rhombohedral Sc2GeSe4 (R3m, #160), point defect V(Se) (q = 0) (site 4 of 4), 28-atom host supercell, chemical potentials taken from the elemental phases
functional: DFT (LDA)
remark: doubtful: it includes the strain energy of another functional's geometry
energy of formation: 3.85 eV

monoclinic TlNbOBr4 (C2, #5), 2D form, N = 2 layers
functional: r2SCAN+rVV10
electron band mass: 0.63 m₀

Mg2Cd2Se3Te (Cm), neutral Cd interstitial, 32-atom cell, from the pure elements
functional: PET-OMat-S (machine-learned potential)
energy of formation: 2.02 eV

monoclinic FeCo3PtNi3 (P2/m, #10)
functional: DFT (PBEsol)
unit-cell parameter a: 5.029 Å
unit-cell parameter b: 3.510 Å
cell length c: 5.067 Å

Nb2RhAu2 (Immm), (010) surface, 8.0 Å film
functional: hybrid DFT (HSE06)
calculated band gap E_g: 0.00 eV

HfZr2C3 (P-3m1), (10-10) surface, 5.7 Å film
functional: DFT (PBEsol)
E_vac − E_F: 3.83 eV

orthorhombic NbMo2ReS8 (Pmm2, #25), point defect P(S) (next to 1 Mo and 2 Re), substituted fraction x = 1/16
functional: PET-MAD-S 1.6 (machine-learned potential)
remark: doubtful: it includes the strain energy of another functional's geometry
substitution energy E_sub: 0.69 eV

Ra4TeSH4 (Cmmm)
functional: DFT (r2SCAN)
bulk modulus B_0: 32 GPa

trigonal ordered Ga0.25Al0.75As (P3m1, #156), point defect Pb(Al) (site 2 of 3), substituted fraction x = 1/12
functional: r2SCAN+rVV10
remark: doubtful: it includes the strain energy of another functional's geometry
substitution energy E_sub: 2.30 eV

VAu (P21/m), (010) surface, 4.1 Å film
functional: r2SCAN+SOC
near-Fermi-level density of states (DOS, window half-width ≈ 0.2 eV): 0.510 states/eV per atom

PtAu2Cu3 (C2/m), neutral Pt-on-Au antisite (site 2 of 3), 36-atom cell
functional: DFT (r2SCAN)
mean outward relaxation of the nearest neighbours around the defect: -0.027 Å
max. displacement of host atoms: 0.048 Å

tetragonal Hf2Pd9Sn (P4/mmm, #123), point defect Au(Pd) (site 1 of 4), substituted fraction x = 1/18
functional: r2SCAN+SOC
substitution energy E_sub: 0.76 eV

rhombohedral ordered ScP0.5As0.5 (R-3m, #166), point defect Se(P), substituted fraction x = 1/13
functional: DFT (r2SCAN)
unit-cell parameter a: 3.819 Å
cell length c: 18.72 Å
average nearest-neighbor distance at the 6-coordinate dopant site: 2.761 Å
relative variation of the volume per atom: 0.319 %

monoclinic Zr5TaSb2 (C2/c, #15), point defect Pb(Sb), substituted fraction x = 1/8
functional: DFT (r2SCAN)
unit-cell parameter a: 12.60 Å
unit-cell parameter b: 11.27 Å
cell length c: 5.653 Å
average nearest-neighbor distance at the 10-coordinate dopant site: 3.131 Å
relative variation of the volume per atom: 0.390 %

Sc2ZrS3 (P63/mmc)
functional: DFT (PBEsol)
near-Fermi-level density of states (DOS, window half-width ≈ 0.4 eV): 0.459 states/eV per atom

GeSiO4 (Pmmm), neutral Si vacancy (site 2 of 2), 48-atom cell, from the pure elements
functional: SCAN
remark: doubtful: it includes the strain energy of another functional's geometry
energy of formation: 15.12 eV

trigonal Ag5Al (P-3m1, #164)
functional: r2SCAN+SOC
near-Fermi-level density of states (DOS, window half-width ≈ 0.2 eV): 0.254 states/eV per atom

tetragonal LaRuGe (P4/nmm, #129), (100) surface plane, 4.3 Å slab
functional: r2SCAN+SOC
E_vac − E_F: 3.32 eV

cubic Y2FeGa6 (Fm-3m, #225)
functional: MACE-MPA-0 (machine-learned potential)
average volume per atom: 18.3 Å³ per atom

tetragonal TaW (P4/nmm, #129), point defect Nb(Ta), substituted fraction x = 1/16
functional: DFT (r2SCAN)
near-Fermi-level density of states (DOS, window half-width ≈ 0.4 eV): 0.707 states/eV per atom

tetragonal Ag9In2Ga (P4/mmm, #123), point defect Ag(In) (q = 0), 24-atom simulation cell
functional: DFT (r2SCAN)
near-Fermi-level density of states (DOS, window half-width ≈ 0.4 eV): 0.299 states/eV per atom

rhombohedral CaSnN2 (R-3m, #166), (11-20) surface plane, 13.2 Å slab
functional: hybrid DFT (HSE06)
calculated direct gap E_g,dir: 1.492 eV
observed: bulk CaSnN2 (R-3m): band gap 2.3 eV (UV-vis diffuse reflectance)

monoclinic HfZr2TaSe8 (P2/m, #10)
functional: optB88-vdW
near-Fermi-level density of states (DOS, window half-width ≈ 0.4 eV): 0.318 states/eV per atom

orthorhombic Si2N2O (Cmc21, #36), point defect Nb(Si), substituted fraction x = 1/16
functional: r2SCAN+rVV10
cell spin magnetic moment: 1 μ_B

WSi2C3, (010) film, about 14 Å thick (on the ordered crystal's own axes), with Sn for the outermost C
functional: DFT (r2SCAN)
E_vac − E_F: 4.09 eV

rhombohedral NiAgAl3 (R3m, #160), point defect Ni(Al) (q = 0) (next to 3 Ni), 35-atom host supercell, chemical potentials taken from the elemental phases
functional: DFT (PBEsol)
energy of formation: -0.15 eV

cubic FeAl2 (Fd-3m, #227), point defect Si(Al) (14-fold site), substituted fraction x = 1/16
functional: DFT (PBEsol)
unit-cell parameter a: 10.80 Å
average nearest-neighbor distance at the 14-coordinate dopant site: 2.766 Å
relative variation of the volume per atom: -0.487 %

HfTiSSe3 (Pm), sheet, 1 layer
functional: HSE06+D3(BJ)
calculated direct gap E_g,dir: 0.759 eV

orthorhombic BiGaO3 (Pmc21, #26), (010) surface plane, 11.8 Å slab
functional: HISS
VBM depth below vacuum: 6.36 eV

trigonal Nb3AlC2N2 (P3m1, #156), point defect V(N) (q = 0) (next to 1 Al and 3 Nb), 32-atom simulation cell
functional: SCAN
near-Fermi-level density of states (DOS, window half-width ≈ 0.4 eV): 0.384 states/eV per atom

HfGeO4 (P-421m), (100) surface, 9.2 Å film
functional: hybrid DFT (HSE06)
calculated band gap E_g: 4.87 eV

In2GaV3C3Ge3, 2D form
functional: DFT (PBEsol)
near-Fermi-level density of states (DOS, window half-width ≈ 0.4 eV): 0.490 states/eV per atom